Calculated properties

When Ni5AgCu4Sn2 (No. 8) is calculated with MACE-MPA-0 (machine-learned potential) (remark: without LO-TO splitting), the top optical phonon is 220 cm-1.

We ran PBEsol on Na2LuScTe4 (No. 10) (remark: without LO-TO splitting) and found that its top optical phonon is 221 cm-1.

When Sc3As4 (No. 220) is calculated with PET-OMat-S (machine-learned potential) (remark: without LO-TO splitting), the top optical phonon is 237 cm-1.

We ran r²SCAN on rock-salt cadmium monoxide (+0.75% [001] uniaxial strain) (remark: without LO-TO splitting) and found that its top optical phonon is 277 cm-1. In the lab, unstrained CdO (rocksalt, Fm-3m) shows a highest zone-centre phonon of 262 cm⁻¹ (infrared measurements).

We ran r2SCAN+rVV10 on C14H24N2NiO15P4 (No. 15) (P = 1.5 GPa) (remark: without LO-TO splitting) and found that its top optical phonon is 3384 cm-1.

We ran PET-OMat-S (machine-learned potential) on MnAuLi (No. 107) (remark: without LO-TO splitting) and found that its top optical phonon is 399 cm-1.

When wurtzite lithium bromide (No. 186) is calculated with PBEsol (remark: without LO-TO splitting), the top optical phonon is 335 cm-1. In the lab, LiBr (Fm-3m) shows a highest zone-centre phonon of 170 cm⁻¹ (film, far-infrared transmission).

We ran AM05 on V2C (P-3m1) (on the lattice of Ta2C) (remark: without LO-TO splitting) and found that its top optical phonon is 617 cm-1.

We ran PBEsol on KScSSe (No. 160) (remark: without LO-TO splitting) and found that its top optical phonon is 309 cm-1.

We ran MACE-MPA-0 (machine-learned potential) on Mo3Al3Co2 (Pmm2) (remark: without LO-TO splitting) and found that its top optical phonon is 285 cm-1.

When BaAsO3 (No. 225) is calculated with MACE-MPA-0 (machine-learned potential) (remark: without LO-TO splitting), the top optical phonon is 517 cm-1.

We ran PBEsol on RaSiCl6 (No. 148) (remark: without LO-TO splitting) and found that its top optical phonon is 393 cm-1.

When BaSbH (No. 1) is calculated with PBEsol (remark: without LO-TO splitting), the top optical phonon is 3416 cm-1.

When ordered In0.2Sc0.8N (No. 166) is calculated with PET-OMat-S (machine-learned potential) (remark: without LO-TO splitting), the top optical phonon is 631 cm-1.

We ran PET-OMAD-S (machine-learned potential) on HfNb2AlC2 (No. 194) (remark: without LO-TO splitting) and found that its top optical phonon is 702 cm-1.

We ran PET-MAD-S 1.6 (machine-learned potential) on Mg2LaRh (No. 63) (remark: without LO-TO splitting) and found that its top optical phonon is 267 cm-1.

When TaMnPd6 (No. 123) is calculated with PBEsol (remark: without LO-TO splitting), the top optical phonon is 221 cm-1.

When Ru2PtCu4Al3 (P3m1) is calculated with MACE-MPA-0 (machine-learned potential) (remark: without LO-TO splitting), the top optical phonon is 351 cm-1.

When BaCrSe3 (No. 221) is calculated with r²SCAN (remark: not the ground state; without LO-TO splitting), the top optical phonon is 177 cm-1.

We ran PBEsol on Co2Pt7 (No. 162) (remark: without LO-TO splitting) and found that its top optical phonon is 214 cm-1.

When C5H10CdN4O4S2 (No. 19) (P = 4 GPa) is calculated with rVV10 (remark: without LO-TO splitting), the top optical phonon is 3443 cm-1.

When Hf5Ga2B3 (No. 166) is calculated with MACE-MPA-0 (machine-learned potential) (remark: without LO-TO splitting), the top optical phonon is 492 cm-1.

When Mg2Al2S3Te2 (No. 164) is calculated with MACE-MPA-0+D3(BJ) (machine-learned potential) (remark: without LO-TO splitting), the top optical phonon is 546 cm-1.

We ran SevenNet-0 (machine-learned potential) on V6CrRu (No. 123) (remark: without LO-TO splitting) and found that its top optical phonon is 235 cm-1.

We ran LDA on RbLiHgTe2 (I-4m2) (remark: without LO-TO splitting) and found that its top optical phonon is 277 cm-1.

We ran LDA on a 2D sheet of stannic sulfide (remark: without LO-TO splitting) and found that its top optical phonon is 361 cm-1.

When Ta2Ir5Rh (Amm2) is calculated with PET-OMat-S (machine-learned potential) (remark: without LO-TO splitting), the top optical phonon is 215 cm-1.

When Cd3Ag2Zn2P4 (P-3m1) is calculated with PET-OMat-S (machine-learned potential) (remark: without LO-TO splitting), the top optical phonon is 257 cm-1.

When Nb3Cu (No. 129) is calculated with PET-OMat-S (machine-learned potential) (remark: without LO-TO splitting), the top optical phonon is 225 cm-1.

We ran PET-OMAD-S (machine-learned potential) on trilithium niobate (No. 13) (remark: without LO-TO splitting) and found that its top optical phonon is 769 cm-1.

When U2Ru3Al (No. 194) is calculated with SevenNet-0 (machine-learned potential) (remark: doubtful: it relaxed to a cell whose proportions differ from the given one's by over 8%; without LO-TO splitting), the top optical phonon is 339 cm-1.

When CdCr2Te4 (No. 227) is calculated with MACE-MPA-0 (machine-learned potential) (remark: without LO-TO splitting), the top optical phonon is 263 cm-1.